Calculated properties

the gas-phase reaction Ni(CO)3(PEt3) → Ni(CO)3 + PEt3 was studied in r2SCAN-D4//PBE0-D3(BJ) (remark: this method missed its lab check), where its DH_298 (bond dissociation enthalpy) equals 169.2 kJ mol⁻¹. A C atom (in C2F3O2; bonded to 3 F and C) of the adsorbed product of the step OH* + CF3COOH → O2CCF3* + H2O on hydroxylated MgO(111) (13.1 bridging OH/nm²) (coverage 1.09 per nm²) was studied in HSE06 ΔSCF on r2SCAN+rVV10 geometries (remark: not checked against measurements; the product may have lower forms; less sure, as electrons probably drifted into a level that the hole pulls down), where its C 1s XPS chemical shift referenced to the C atom bonded to C and 3 F in the free CF3COOH molecule equals -3.14 eV. A surface Mo atom (bonded to 10 Mo, and to Mo of the adsorbate; level with the adsorbate-free surface's top heavy atom) beside reacted MoF6 (split into F4Mo (on Mo) and 2 × F (on Mo)) on bare Mo(110) (coverage 0.89 per nm²) was studied in r2SCAN ΔSCF on r2SCAN+rVV10 geometries (remark: its lab check passed, but had no case like this; other products may be lower), where its BE(Mo 3d5/2) relative to the Fermi edge with single-line experimental calibration equals 227.59 eV, its Mo 3d5/2 CLS relative to the substrate component equals -0.31 eV, its initial-state part of BE(Mo 3d5/2) − BE(substrate Mo 3d5/2) equals -0.32 eV and its final-state (screening) contribution to the Mo 3d5/2 binding energy shift from the substrate line equals 0.01 eV. adsorption structure of AsH3 on unterminated cubic TaN(100), distorted (coverage 0.65 per nm², intact) was studied in r2SCAN+rVV10 (remark: the thin slab distorts; the surface is metastable, as it has a lower form; at best metastable, as a reacted form is lower in r2SCAN+rVV10), where its distortion energy of the surface on adsorption equals 0.14 eV, its deformation energy of the adsorbate equals 0.06 eV, its interaction term of the adsorption energy, with adsorbate and surface in their deformed geometries equals -0.98 eV, its non-local van der Waals contribution to the adsorption energy equals -0.26 eV, its change in zero-point energy upon adsorption equals 0.05 eV and its highest harmonic wavenumber of the adsorbate equals 2214 cm^-1. the RuO(C6H6)* fragmentation step giving RuO* + C6H6* on an Ru(0001) slab was studied in harmonic transition-state theory on RPBE//rev-vdW-DF2, where its 200 °C forward rate constant, log10(k/s⁻¹) equals 9.6, its 300 °C forward rate constant, log10(k/s⁻¹) equals 10.2, its 400 °C forward rate constant, log10(k/s⁻¹) equals 10.6 and its log10 of the site-normalized backward rate constant in s⁻¹ at unit coverages, 300 °C equals 2.8. Within DFT-r2SCAN, boron interstitial migration in ferroelectric orthorhombic hafnium dioxide (path: the lowest for long-range travel along one line, charge +3) (remark: a rival form or path lies close; not checked against measurements) is found to have an E_m(ΔV/V_0 = -1.5%, hydrostatic strain) of 0.725 eV, an E_m(ΔV/V_0 = +1.5%, hydrostatic strain) of 0.767 eV, an activation energy for migration under -2% biaxial strain in the (001) plane of 0.745 eV, an activation energy for migration under +2% biaxial strain in the (001) plane of 0.737 eV, an E_m under [100] uniaxial stress at -1% strain of 0.745 eV and an E_m under [100] uniaxial stress at +1% strain of 0.744 eV. In the lab, YIrGe (Pnma) shows a = 6.834, b = 4.263, c = 7.62 Å (Guinier powder X-ray diffraction, on the paper's own axes). Within DFT-r2SCAN, YIrGe [Pnma] (axes b < a < c) is found to have a unit-cell parameter a of 6.875 Å, a unit-cell parameter b of 4.291 Å and a unit cell dimension c of 7.594 Å. Within HSE06-D3(BJ)//r2SCAN+rVV10 with a CCSD(T) cluster correction, the etch step (*O)3SiBr + HF(g) → (*O)2SiBrF + *OH (HF breaking the Si-O back bond) on α-cristobalite SiO2(101) surface with 4.9 single silanols/nm² (1.63 nm² cell) (remark: r2SCAN+rVV10 missed its lab check on barriers) is found to have a forward barrier from the adsorbed state of 1.77 eV, an E_TS (relative to separated reactants) of 1.20 eV, a reverse activation energy of 0.41 eV and an overall forward barrier (maximum energy rise between any two states in reaction order) of 1.77 eV. Within rev-vdW-DF2, Ru–ligand bond scission in Ru(CH3C(CH2)C(CH2)CH2)(CO)3* giving Ru(CO)3* + CH3C(CH2)C(CH2)CH2* over Al-terminated RuAl(100) (remark: this method puts whole depositions too far uphill) is found to have a Δ_rE for separately adsorbed species of -1.37 eV. the gas-phase dissociative ionization e⁻ + ZnEt2(thf) → ZnEt2⁺ + THF + 2 e⁻ (thf: tetrahydrofuran) was studied in r2SCAN-D4//ωB97X-D3(BJ) (remark: not checked against measurements), where its thermochemical threshold at 0 K equals 8.14 eV. The reaction MeSO3H → O3SMe* + H* (by O-H scission, with the H going to the surface's N; MeSO3H = methanesulfonic acid) on clean TiN(100) surface (1.16 nm² cell, gas at 10 Pa) was studied in transition-state theory on rev-vdW-DF2//r2SCAN+rVV10 (remark: this method missed its lab check on sticking probabilities; its electronic state is in doubt; no saddle was found; the product can fall back, so it assumes a further step that takes 1 s), where its log10 of the site-normalized net reaction rate in s⁻¹ at 150 °C, with competing channels neglected equals 4.4, its log10 of the site-normalized net reaction rate in s⁻¹ at 250 °C, with competing channels neglected equals 4.4, its log10 of the site-normalized net reaction rate in s⁻¹ at 350 °C, with competing channels neglected equals 2.9 and its log10 of the site-normalized net reaction rate in s⁻¹ at 450 °C, with competing channels neglected equals 0.6. Within DFT-PBEsol, the band of the skeletal bend at Hf bonded to three N and O (mixed with the torsion of CH3 bonded to N; skeletal bend at N bonded to two C and Hf; one mode per cell) at the reacting site after the step O-H* + Hf(NMe2)4 → O-Hf(NMe2)3* + HNMe2 on Ge(100)-(2×1), with one OH and one H on each dimer, and every OH on the same side of the row (1.3 nm² cell) (remark: the product may have lower forms) is found to have a harmonic frequency ω of 309 cm^-1. Within DFT-r2SCAN, an O atom (bonded to 2 Ga and 1 Zn; 2.48 Å from the defect) at an O vacancy holding two H (charge 0; as two H on metals; the missing O was bonded to 1 In, 1 Ga and 2 Zn; nearest metals Ga at 1.8 Å, Zn at 2.0 Å, In at 2.2 Å, Zn at 2.3 Å and In at 3.6 Å) in amorphous InGaZnO4 quenched at 270 K/ps (remark: such values missed their lab check; a learned potential made the glass) is found to have a C_Q(¹⁷O) of 6.15 MHz and an electric-field-gradient (EFG) asymmetry η of 0.59. Interstitial C next to interstitial H in diamond cubic Si [Fd-3m] (in its lowest form at each charge) was studied in DD-r2SCAN, where its algebraically smallest eigenvalue of P_ij, the elastic dipole tensor, in the +1 charge state with E_F at the valence-band edge (positive if the crystal expands) equals -2.4 eV, its intermediate principal component of the defect elastic dipole in charge state +1, Fermi energy at the valence-band maximum, positive for a defect that expands the host equals 7.1 eV and its highest elastic dipole principal value for the defect with charge +1, Fermi level at the top of the valence band (expansion positive) equals 16.0 eV. the reaction Al(C2H5)2(hfac)* → Al(C2H5)2* + hfac* on Al-terminated θ-CuAl2(001) (hfac: hexafluoroacetylacetonate) was studied in harmonic transition-state theory on rev-vdW-DF2 (remark: this method missed its lab check on barriers; the surface itself rearranges; the barrier may be too low, as DFT didn't follow the whole path; DFT didn't follow the whole path), where its log10 of the site-normalized backward rate constant in s⁻¹ at unit coverages, 300 °C equals 5.0. Within rev-vdW-DF2//r2SCAN+rVV10, the reaction [C8H20NSi]* + Hf(NMe2)4 → NMe2* + [C8H20NSi]Hf(NMe2)3* (Hf(NMe2)4 = tetrakis(dimethylamido)hafnium) at a full inhibitor layer of butyl(dimethylamino)dimethylsilane (bound by SiMe2(nBu)(NMe2) → SiC8H20N* + ½ H2; 2.0 per nm²) on bare tungsten(110) (1.48 nm² cell) (remark: not checked against measurements; from a constrained structure, not a true saddle) is found to have an apparent activation energy relative to the separated reactants of 2.36 eV and an activation energy E_a referenced to the adsorbed state of 3.17 eV.